First-principles data

| Crystal | Space group | Case | Functional | ΔE_f [eV per atom] | measured |
|---|---|---|---|---|---|
| NbWNi₂B₂ | Pmn2₁ | - | DFT-PBE | -0.5 | - |
| HfO₂ | P3̄m1 | NSP calculation | DFT-PBE | -3.2 | HfO2 (P21/c): formation enthalpy = -1145 kJ/mol (298 K, Barin thermochemical tables) |
| Cu₂(CO₃)Br₂ | P2/c | - | r2SCAN+rVV10 | -0.8 | - |
| NaLiMo₂S₄ | P1̄ | - | DFT (r2SCAN) | -1.1 | - |
| Zr2OSe3 | P21/m | - | r2SCAN+rVV10 | -2.0 | - |
| IrCuB | Fdd2 | - | DFT-PBE | -0.2 | - |
| Mo4Ni5Si3 | P2/m | - | DFT (r2SCAN) | -0.4 | - |
| Gd₃Pt₄Si₄ | Immm | - | DFT (r2SCAN) | -1.2 | - |